| Compound | Symmetry | Case | Theory | Remark | Result | measured |
|---|---|---|---|---|---|---|
| zirconium silicate | I41/amd | interstitial molybdenum diffusion, zircon-type, 6+ charge state | r2SCAN | - | migration barrier Em in the [0 0 1] direction 1.39 eV; upper bound on the 3D migration barrier 3.39 eV | - |
| litidionite (KNaCuSi4O10) | - | (01-1) surface plane, top layer half a plane of O, then Si, O, half a plane of O and O, from the bulk band edges | r2SCAN | - | CBM depth below vacuum 3.89 eV | - |
| ordered Hf0.25Ti0.75C | Pm-3m | - | r2SCAN | - | E_form -0.95 eV/atom | - |
| SrTeO3·H2O (100) | P21/c | top layer H, then O, from the bulk band edges | r²SCAN+rVV10 | - | ionization potential (IP) 6.54 eV | - |
| Ta2GaC MAX phase | P63/mmc | dilute Si solute | r2SCAN | it replaces Ga | dissolution energy at saturation 0.73 eV; volume difference relative to the pure host -1.0 Å³ per solute atom | - |
| C11H13ClN2O2 | P21 | oxygen-site vacancy (V_O), Wyckoff position 2a at (0.41, 0.95, 0.15), chemical potentials set by the host's decomposition phases | r²SCAN+rVV10 with HSE06 band edges | - | formation energy E_f of the defect with charge 0 for a Fermi level at the top of the valence band 0.46 eV; formation energy E_f of the defect with charge -1 for a Fermi level at the top of the valence band 4.36 eV | - |
| Tb5O4(SeO3)2Cl3 | C2/m | interstitial chlorine diffusion, ion charge: -1, path: the easiest | r²SCAN on a learned potential's paths | - | barrier height for migration 0.73 eV | - |
| ZnAlCrS4 (101) | Imma | top layer half a plane of Al, then Zn, from the bulk band edges | HSE06 | - | ionization potential (IP) 5.69 eV | - |
| A15 V3Al | - | neutral aluminum-site vacancy (v_Al), aluminum chemical potential at its upper limit | r2SCAN | ends as V on Al's site beside a vacancy of V | defect formation energy without geometry optimisation 3.76 eV; change in net magnetic moment 0.1 μ_B | - |
| C6H7N3O3 | P212121 | nitrogen-site vacancy (V_N), Wyckoff position 4a at (0.19, 0.93, 0.87), chemical potentials set by the host's decomposition phases | r²SCAN+rVV10 with HSE06 band edges | Its formation energy is below zero at every Fermi level, so either the crystal takes up this defect in bulk, or a competing phase that would limit it isn't listed | defect formation energy at mid-gap -1.54 eV | - |
| clinopyroxene magnesium metagermanate | - | neutral magnesium-site vacancy (V_Mg), in the magnesium-rich limit, 4e position at fractional coordinates 0, 0.09, 0.25 | r2SCAN | - | energy of formation 9.98 eV | - |
| spinel tin nitride | Fd-3m | tin antisite on the nitrogen site (Sn_N), at the chemical potentials of the host's decomposition phases | r²SCAN with HSE06 band edges | - | formation energy E_f of the defect with charge +3 for a Fermi level at the top of the valence band 1.21 eV; formation energy E_f of the defect with charge +2 for a Fermi level at the top of the valence band 2.78 eV; formation energy E_f of the defect with charge +1 for a Fermi level at the top of the valence band 4.38 eV; formation energy E_f of the defect with charge 0 for a Fermi level at the top of the valence band 6.01 eV | - |
| In(TeO3)F | P21/c | neutral F vacancy, F-rich | r²SCAN+rVV10 | - | energy of formation 4.92 eV | - |
| SrFe3O(PO4)3 (10-1) | P21/m | top layer SrO, then P, from the bulk band edges | HSE06 | - | CBM depth below vacuum 3.68 eV | - |
| BaZn2(PO4)2 | P21/c | Zn on Ba's site, in the growth that favours it most | r²SCAN with HSE06 band edges | - | defect formation energy at mid-gap 1.39 eV | - |
| Cd3BeTe4 | I-42m | lithium dopant on a beryllium site (Li_Be), defect formation energy minimized over growth conditions | r²SCAN+rVV10 with HSE06 band edges | - | formation energy E_f of the defect with charge 0 for a Fermi level at the top of the valence band 0.94 eV; formation energy E_f of the defect with charge -1 for a Fermi level at the top of the valence band 1.06 eV | - |
| AsP | C2/m | - | r²SCAN+rVV10 | - | E_form 0.07 eV/atom | - |
| Ba3HfF10 | Cmcm | F vacancy, site 8f at 0 0.4 0.04 | r²SCAN with HSE06 band edges | - | emission bandwidth at 300 K for hole capture by a center of charge 0 0.82 eV | - |
| PbHf0.5Zr0.5O3 | Pbam | disordered solid solution | HSE06 | - | calculated band-gap energy 3.84 eV | - |
| BaPt4Si4 (100) | I4/m | top layer 2 Si, then Pt | r2SCAN | - | vacuum work function 4.75 eV | - |
| Sn(SO4)2·2H2O | P21/c | - | HSE06 | - | calculated Eg (monolayer) 5.93 eV | - |
| sinoite (disilicon dinitride oxide) | - | silicon-site vacancy (V_Si) | r²SCAN with HSE06 band edges | further charges may be stable | ε(+1/0) − Ev 1.20 eV; donor ionization energy (+1/0) 5.40 eV; ε(0/−2) − Ev 2.62 eV; Ec − ε(0/−2) 3.99 eV; ε(−2/−3) − Ev 4.14 eV; Ec − ε(−2/−3) 2.46 eV | - |
| MgNb3O8 (40-1) | Cm | top layer 0.5 O (out of 2 O), then O, from the bulk band edges | HSE06 | - | ionization potential (IP) 4.54 eV | - |
| Sc2S3 | C2/m | interstitial Li, in the growth that favours it most | r²SCAN with HSE06 band edges | - | defect formation energy at mid-gap -0.95 eV | - |
| SrCuSeF (102) | P4/nmm | top layer CuF, then SrSe | r2SCAN | - | filled surface-state level above Ev 0.30 eV; mean tensile surface stress (τ11 + τ22)/2 0.8 N/m | - |
| monoclinic zirconia | P21/c | strontium–gallium defect pair (Sr_Zr–Ga_Zr) | HSE06 | - | pair binding energy (positive if bound) for Fermi level in the middle of the gap 0.13 eV; pair binding energy (positive if bound) for Fermi level at the conduction band minimum 0.13 eV | - |
| Cu0.667Ni0.333Nb2O6 | Pbcn | disordered solid solution | r²SCAN+U | - | average Ni–O bond length 2.07 angstrom; average Cu–O bond length 2.08 angstrom | - |
| CuIn2AsTe2 (001) | I-4m2 | top layer half a plane of Cu, then Te | r²SCAN+rVV10 | - | vertical relaxation of surface copper (negative towards the centre of the slab) -1.32 angstrom | - |
| MgTa2O6 | P42/mnm | Ta on Mg's site, in the growth that favours it most | r²SCAN with HSE06 band edges | further charges may be stable | formation energy E_f of the defect with charge +3 for a Fermi level at the top of the valence band -10.80 eV; formation energy E_f of the defect with charge +2 for a Fermi level at the top of the valence band -7.22 eV; formation energy E_f of the defect with charge +1 for a Fermi level at the top of the valence band -3.01 eV | - |
| A15 trivanadium silicide (110) | - | top layer V, then V and V | r2SCAN | - | vacuum work function 3.76 eV | V3Si (A15 (beta-tungsten structure), Pm-3n): work function = 4.4 eV ((001) face, previous measurement quoted) |
| Si3N4 | - | As migration by the interstitial mechanism, β-phase, charge +1 | RPA+ on HSE06's orbitals | In this method r2SCAN's two structures are level within 0.03 eV, so they probably aren't its own minimum and saddle, and its own barrier may be higher; this method missed its lab check | activation energy for migration along [0 0 1] 0.01 eV | - |
| Sc6CN2 | C2/m | neutral scandium-site vacancy (V_Sc), 4i site at (0.17, 0, 0.57), Sc-rich conditions | r2SCAN | - | defect formation energy without geometry optimisation 3.69 eV; change in net magnetic moment 0.0 μ_B | - |